{"compound": "Ti5Sn", "space_group": "Cmmm", "method": "r²SCAN+D3(BJ)", "mean atomic volume [Å³ per atom]": 17.4}
{"compound": "Hf2PdCu2", "space_group": "I4/mmm", "method": "HSE03", "mean atomic volume [Å³ per atom]": 16.5}
{"compound": "RbCd2BO3Cl2", "space_group": "R32", "method": "optB86b-vdW", "mean atomic volume [Å³ per atom]": 25.2}
{"compound": "Y2AgAu", "space_group": "Fm-3m", "method": "DFT-LDA", "mean atomic volume [Å³ per atom]": 21.8}
{"compound": "In3GaSbPAs2", "space_group": "Cm", "method": "r2SCAN meta-GGA", "mean atomic volume [Å³ per atom]": 27.9}
{"compound": "ilmenite-type calcium tin oxide", "method": "PET-OMAD-S (machine-learned potential)", "mean atomic volume [Å³ per atom]": 13.3, "measured": "volume = 13.29 Å³/atom (diffraction)"}
{"compound": "Mg3NSb", "space_group": "Pm-3m", "system": "at 4 GPa", "method": "r2SCAN meta-GGA", "mean atomic volume [Å³ per atom]": 15.7}
{"compound": "AuAg", "space_group": "P4/nmm", "method": "DFT (PBEsol)", "mean atomic volume [Å³ per atom]": 16.8}
{"compound": "8H-carborundum", "method": "DFT-LDA", "mean atomic volume [Å³ per atom]": 10.2, "measured": "volume = 10.34 Å³/atom (8-layer polytype, diffraction)"}
{"compound": "TiAg2", "space_group": "P6/mmm", "method": "DFT (PBEsol)", "mean atomic volume [Å³ per atom]": 16.5}
{"compound": "CaMg2La", "space_group": "Fm-3m", "method": "PET-OMAD-S (machine-learned potential)", "mean atomic volume [Å³ per atom]": 30.1}
{"compound": "Hf2Zr2CN3", "space_group": "P-3m1", "method": "HSE03", "mean atomic volume [Å³ per atom]": 12.0}